DFT results

Crystal & Symmetry & Case & measured & Method & Result \\
\hline
monoclinic RbLiSnO$_2$ & C2/m & - & - & r2SCAN+rVV10 & volume 18.3 Å³/atom \\
PuNi2Ga & Pmma & (001) surface & - & r²SCAN & r2SCAN molecular adsorption energy of N$_2$ -0.48 eV \\
perovskite BaZrS3 & Pnma & - & Young's modulus 84.2 GPa (single crystal, nanoindentation) & r2SCAN+rVV10 & shear modulus G 36 GPa; Young's modulus E 95 GPa \\
orthorhombic CuSbS & Pnma & neutral vacancy on the Cu sublattice & - & r²SCAN & change in total cell magnetization due to one vacancy 0.00 μB \\
VWO4 & Pbcn & - & - & r²SCAN & B$_0$ 237 GPa \\
tetragonal Pd$_5$GeSb & P4/mmm & - & - & r²SCAN & net spin moment 0.00 μB per atom \\
monoclinic YCu$_2$O$_4$ & C2/c & - & - & r²SCAN & largest atomic magnetic moment 0.57 μB; μ$_{0M}$ 0.00 T; energy advantage of parallel spin alignment over the best alternative arrangement -4 meV per magnetic atom \\
trigonal K$_3$Na(SeO$_4$)$_2$ & - & - & - & r2SCAN+rVV10 & heat of formation -1.59 eV atom⁻¹ \\